Calculated properties

crystal, space group, system, method, remark, result, expt.
Pd3PtCa2Si4, P-4m2, -, r2SCAN+SOC, -, N(E) within ~0.4 eV of EF 0.431 states/eV per atom, -
SnSi5C6, C222, "B_C (next to 4 Si), 1/12 substitution", DFT (PBEsol), -, substitution energy E_sub 1.90 eV, -
Mg2Cd5STe6, Cm, "Br substituting for Te (site 5 of 6), 1 in 12", r2SCAN meta-GGA, -, substitution energy E_sub 0.56 eV, -
ordered SnS1.2Se0.8, -, "Cl_S (site 2 of 3) in a sheet, 1/12 substitution", r2SCAN meta-GGA, doubtful, work function 5.09 eV, -
Zn2CuRh3(010) surface, Cmmm, 6.3 Å thick, PET-OMat-S (machine-learned potential), -, specific surface energy 1.66 J m⁻², -
Ag2Au6Mn, C2/m, -, HSE06 hybrid DFT, -, net spin moment 0.52 μ_B/atom, -
H4MnPO5F, P-1, -, r2SCAN+rVV10, -, lattice constant a 5.435 angstrom; b 5.647 angstrom; c 7.876 angstrom, -
Ti6Ga2N, P4/mmm, -, r2SCAN meta-GGA, -, N(E) within ~0.4 eV of EF 0.995 states/eV per atom, -
WZnO4, -, "(001)-oriented film, ~8 Å thick ({101} of the parent tetragonal lattice), outermost O replaced by Se", HSE12, -, ionization potential (IP) 6.48 eV, -
CaScSe2, P4/nmm, "neutral Sc-on-Se antisite (next to 1 Ca and 5 Sc), 32-atom cell", HSE06 hybrid DFT, -, N(E) within ~0.4 eV of EF 0.321 states/eV per atom, -
Ba2AgAuSb2, P-6m2, "Si substituting for Sb (next to 3 Ag), 1 in 8", HSE06 hybrid DFT, -, N(E) within ~0.4 eV of EF 0.186 states/eV per atom, -
Ni5Ir4, I4/mmm, -, DFT (PBEsol), -, N(E) within ~0.4 eV of EF 1.454 states/eV per atom, -
LaSO, Cmce, "(110) surface, 8.0 Å film", DFT-LDA, doubtful: it includes the strain energy of another functional's geometry, specific surface energy 1.17 J m⁻², -
Cd4MgS2Te3(11-20) surface, R3m, 6.6 Å thick, DFT (PBEsol), -, electron affinity (EA) 3.90 eV, -
In4Se3S, P2/m, "sheet, 1 layer", r2SCAN+D3(BJ), -, energy of cleavage 0.26 J m⁻², -
K2TiF5, Immm, -, N12, -, calculated band gap 0.00 eV, -
ZrGeO4, I4_1/amd, -, DFT-LDA, -, cell volume per atom 11.5 Å3/atom, ZrGeO4 (I41/a): volume 10.41 Å³/atom (diffraction)
Ni3Nb(10-10) surface, P6_3/mmc, 8.8 Å thick, MS-PBEl, doubtful: it includes the strain energy of another functional's geometry, specific surface energy 2.39 J m⁻², -
AgZrPO5, C2/c, "Ge substituting for P, 1 in 4", SCAN+rVV10, -, net magnetic moment of the simulation cell (spin only) 1 Bohr magnetons; largest local magnetic moment (spin contribution) 0.420 Bohr magnetons, -
Sn3TaS2Se6, P2/m, "atomically thin sheet, 1 layer thick", TM, -, N(E) within ~0.2 eV of EF 0.150 states/eV per atom, -
Ba2Au3Ga4Ge, P-4m2, "neutral Au vacancy (4-fold site), 30-atom cell", DFT (PBEsol), -, N(E) within ~0.4 eV of EF 0.469 states/eV per atom, -
Al3PdSc3Si2(10-10) surface, P-62m, 11.4 Å thick, HSE06 hybrid DFT, -, work function 3.28 eV, -
wurtzite-stannite ZnCu2SiSe4, -, "Te_Cu, 1/8 substitution", r2SCAN meta-GGA, doubtful: a label or description may not fit the structure that was computed, mean dopant-site bond length (CN = 4) 2.726 angstrom, -
Sc2In2GaN5, R-3m, "neutral In-on-Sc antisite, 30-atom cell", HSE06 hybrid DFT, -, calculated maximum gap around the Fermi energy 2.772 eV; calculated occupied-unoccupied gap 2.772 eV, -
BiNiAsO5, P-1, "neutral V_Bi, 32-atom host supercell", r2SCAN+rVV10, -, net magnetic moment of the simulation cell (spin only) 7 Bohr magnetons; largest local magnetic moment (spin contribution) 1.820 Bohr magnetons, -
Cu2LiNa2FrP2, C2/m, -, HSE06 hybrid DFT, -, ρ 3.886 g/cm³; mean NN distance 2.656 angstrom; lattice constant a 9.122 angstrom; b 5.318 angstrom; c 8.610 angstrom; interaxial angle β in the conventional cell 107.9 deg, -
Y2CBr2, R-3m, "atomically thin sheet, 1 layer thick", r2SCAN+D3(BJ)-ATM, doubtful, mh* (harmonic average over directions) 0.810 m_e, -
Sn2Au3RuEr2, P-4m2, -, PET-OMat-S (machine-learned potential), -, cell volume per atom 20.8 Å3/atom, -
K2NiF4-type Ca2SiO4, I4/mmm, "Ag substituting for Ca, 1 in 10", OFR2, -, substitution energy E_sub 7.26 eV, -
Co3PdNi, R3m, "(11-20) surface, 8.9 Å film", r2SCAN meta-GGA, -, N(E) within ~0.2 eV of EF 0.900 states/eV per atom; spin polarisation of the electronic states near the Fermi level -67.67 %; largest local magnetic moment (spin contribution) 2.089 Bohr magnetons, -
BiSeI, P2_1/m, "atomically thin sheet, 1 layer thick", r2SCAN+D3(BJ), -, heat of formation -0.54 eV atom⁻¹, -
B4PAsSb2, Pmm2, "neutral P_i, 64-atom host supercell", AM05, -, calculated maximum gap around the Fermi energy 0.642 eV; calculated occupied-unoccupied gap 0.000 eV, -